Within DFT-r2SCAN, NiCoTa2 [Pmmm, orthorhombic] is found to have an average volume per atom of 13.9 Å³ per atom.
titanium diantimonide [I4/mcm, tetragonal] (+1.5% biaxial strain in the (001) plane) was studied in vdW-DF2, where its average volume per atom equals 25.4 Å³ per atom. Measurements on unstrained TiSb2 (I4/mcm) find a volume of 21.51 Å³/atom (293 K, diffraction).
ordered Mg0.5Zn0.5O [P4/mmm, tetragonal] was studied in AM05, where its average volume per atom equals 9.6 Å³ per atom.
Within DFT (LDA), Heusler SnNi2Mg is found to have an average volume per atom of 13.6 Å³ per atom. Experimentally, it has a volume of 14.17 Å³/atom (diffraction).
Within SevenNet-0 (machine-learned potential), wurtzite SiGe [P63mc] (-0.8% biaxial strain in the (0001) plane) is found to have an average volume per atom of 21.8 Å³ per atom.
discandium carbide [P-3m1, trigonal] was studied in PET-OMAD-S (machine-learned potential), where its average volume per atom equals 17.6 Å³ per atom.
Within DFT-PBEsol, ZnTe [F-43m] is found to have an average volume per atom of 27.9 Å³ per atom. In experiments on it, the volume is 28.22 Å³/atom (diffraction).
BaAl4 [I4/mmm] was studied in RPBE, where its average volume per atom equals 24.3 Å³ per atom.
Ga3P2Sb [P3m1] was studied in r²SCAN+D3(BJ), where its average volume per atom equals 22.6 Å³ per atom.
molybdenum phosphide [P-6m2, hexagonal] was studied in DFT-r2SCAN, where its average volume per atom equals 14.5 Å³ per atom. Experiment gives MoP (P-6m2) a volume of 14.35 Å³/atom (diffraction).
ordered Si0.875Ge0.125 [P-43m, cubic] was studied in DFT-PBE, where its average volume per atom equals 20.8 Å³ per atom.
Within DFT-PBE, HfRuPdSi2 [I-4m2] is found to have an average volume per atom of 15.6 Å³ per atom.
Within PET-OMAD-S (machine-learned potential), lead chloride [Fm-3m, cubic] is found to have an average volume per atom of 27.7 Å³ per atom. When PbCl2 (Pnma) is measured, the volume is 25.91 Å³/atom (diffraction).
bcc sodium was studied in DFT (LDA), where its average volume per atom equals 33.3 Å³ per atom. Measurements on it find a volume of 37.71 Å³/atom (5 K, diffraction).
Li2PtIn [F-43m] was studied in DFT-PBEsol, where its average volume per atom equals 15.6 Å³ per atom.
TaAl [P4/mmm] was studied in DFT-PBEsol, where its average volume per atom equals 16.4 Å³ per atom.
defect chalcopyrite cadmium thiogallate was studied in DFT-PBEsol, where its average volume per atom equals 22.1 Å³ per atom. Experimentally, it has a volume of 22.37 Å³/atom (diffraction).
zinc-blende BeS [F-43m] was studied in PET-OMAD-S (machine-learned potential), where its average volume per atom equals 14.2 Å³ per atom.
Within DFT-PBEsol, lead cyanamide [R-3m, rhombohedral] is found to have an average volume per atom of 17.0 Å³ per atom. Measurements on PbCN2 (Pna21) find a volume of 15.75 Å³/atom (diffraction).
Be2CaAs2 [P-3m1, trigonal] was studied in PET-MAD-S 1.6 (machine-learned potential), where its average volume per atom equals 17.7 Å³ per atom.
K2IF [P4/mmm] was studied in DFT-PBE, where its average volume per atom equals 36.6 Å³ per atom.
Within DFT (LDA), HfSiS [P4/nmm, tetragonal] is found to have an average volume per atom of 15.9 Å³ per atom. When it is measured, the volume is 16.52 Å³/atom (diffraction).
rock-salt barium sulfide [Fm-3m, cubic] (+1% biaxial strain in the (001) plane) was studied in PET-OMAD-S (machine-learned potential), where its average volume per atom equals 32.5 Å³ per atom. As measured, unstrained BaS (Fm-3m) has a volume of 32.58 Å³/atom (diffraction).
Within DFT-PBEsol, potassium phosphide [Fm-3m, cubic] is found to have an average volume per atom of 30.2 Å³ per atom.